ordered AlAs0.25P0.75 in P-43m was studied in GGA-PBE, where its lowest optical phonon at the zone centre (negative if imaginary) equals 122.4 cm⁻¹.

FeBa2HgO4 in P4/mmm was studied in GGA-PBEsol (remark: doubtful), where its density of states within about 0.2 eV of the Fermi level equals 0.216 states/eV per atom and its spin polarisation near the Fermi level equals -20.49 %.

Within r²SCAN, W2Te in P-3m1 is found to have a calculated band gap of 0.00 eV.

Mo8N5 in P-4m2 was studied in PET-OMat-S (machine-learned potential), where its energy of formation equals -0.30 eV/atom.

Within LAK, K2NiF4-type Ba2RuO4 in I4/mmm is found to have a density of states within about 0.2 eV of the Fermi level of 0.569 states/eV per atom.

Within WC, SnAuCdLi in F-43m is found to have a density of states within about 0.2 eV of the Fermi level of 0.264 states/eV per atom and a mean Fermi velocity of 10.01 10⁵ m/s.

Within rVV10, MnMgCl2Br2 in C2/m is found to have a shear modulus (Hill average) of 10.97 GPa, a Young's modulus (Hill average) of 28.36 GPa and a largest spin moment on one atom of 4.351 μB.

Ni2AuPtSi4 in Pm was studied in SevenNet-0 (machine-learned potential), where its volume equals 14.3 Å³/atom.

Within PBE+D3(BJ), ZnMgSi2O6 in R3 is found to have a mean electron mass of 0.39 m_e.

GaAl6As5Sb2 in R3m (-1.6% biaxial strain in the (0001) plane) was studied in GGA-PBEsol, where its energy relative to the unstrained cell equals 5.718 meV/atom and its mean in-plane stress, positive in tension equals -2.349 GPa.

Within Tersoff (force field), Ge3Si in R3m (-2% biaxial strain in the (10-10) plane) is found to have a lowest optical phonon at the zone centre (negative if imaginary) of 116.1 cm⁻¹.

CrTiCN in R3m (-2% biaxial strain in the (0001) plane) was studied in GGA-PBEsol, where its volume equals 8.7 Å³/atom.

Within GGA-PBE, CdHgZn2S4 in P3m1 (-1.2% biaxial strain in the (0001) plane) is found to have a volume of 22.8 Å³/atom.

ordered W0.5Mo0.5Si2 in C2/m (uniaxial strain ε = -2% along [100]) was studied in GGA-PBEsol (remark: doubtful: the average over energy may be far from the value at the Fermi level itself, and can even change the other way), where its density of states within about 0.2 eV of the Fermi level equals 0.081 states/eV per atom.

Within GLLB-SC, a freestanding sheet of GaIn2Se3 (uniaxial ε = +1% along the shortest lattice translation) is found to have a mean electron mass of 0.20 m_e.

Al3PAs2 in Cm was studied in GGA-PBE (remark: doubtful), where its mean electron mass equals 0.32 m_e.

tungsten mononitride in P63/mmc was studied in rSCAN (remark: doubtful: it includes the strain energy of another functional's geometry), where its energy relative to the wurtzite structure equals -123.5 meV/atom.

ordered Mg0.75Zn0.25S in C2/m (-1.2% equibiaxial strain in (010)) was studied in GGA-PBEsol, where its volume equals 16.7 Å³/atom.

Pb4S3Se in R-3m (-0.8% uniaxial strain along [0001]) was studied in GGA-PBE, where its lattice constant a equals 4.296 Å, its lattice constant c equals 41.65 Å, its density equals 7.511 g/cm³, its mean distance to the nearest neighbour equals 3.017 Å, its shortest distance from S to its first shell of neighbours equals 3.007 Å and its longest distance from S to its first shell of neighbours equals 3.010 Å.

Within GGA-PBE, gamma′-Fe4C in Pm-3m (+3% equibiaxial strain in (001)) is found to have a density of 7.103 g/cm³, a mean distance to the nearest neighbour of 2.042 Å, a shortest distance from Fe to its first shell of neighbours of 1.835 Å, a longest distance from Fe to its first shell of neighbours of 2.739 Å and a strain normal to the (001) plane of -2.420 %.

Within GGA-PBEsol, BaCdSn2O6 in R3 (remark: doubtful) is found to have a hole mass (harmonic mean over directions) of 2.211 m_e.

Within r²SCAN, rocksalt tin(II) sulfide (in the unit cell of SnSe) is found to have a shear modulus (Hill average) of 27.21 GPa, a Young's modulus (Hill average) of 65.64 GPa, an elastic constant C11 of 87.60 GPa, an elastic constant C12 of 12.04 GPa, an elastic constant C44 of 21.80 GPa and a Poisson's ratio (Hill average) of 0.206. In the lab, unstrained SnS (Pnma) shows a shear modulus of 23.11 GPa (polycrystal, 97% dense, ultrasonic speeds), a Young's modulus of 39.6 GPa (ultrasonic pulse echo) and a Poisson's ratio of 0.251 (polycrystal, 97% dense, ultrasonic longitudinal and transverse speeds).

Ru2BiKO6 in Imm2 (uniaxial strain ε = -3% along [001]) was studied in GGA-PBEsol, where its net moment equals 0.31 μB/atom.

Within GGA-PBEsol, HfPbAu2O4 in P-3m1 (in the unit cell of Ag2PbHfO4) is found to have a mean distance to the nearest neighbour of 2.068 Å and a mean distance from the Au site to its 2 nearest neighbours of 2.019 Å.